{"formula": "CuS", "sg": "F-43m", "xc": "r2SCAN meta-GGA", "plasma frequency [eV]": 5.91, "rms Fermi velocity [×10⁵ m/s]": 5.27, "resistivity times mean free path [×10⁻¹⁶ Ω m²]": 7.78, "experiment": "CuS (P63/mmc): plasma energy = 4.02 eV (nanostructure, Drude fit)"}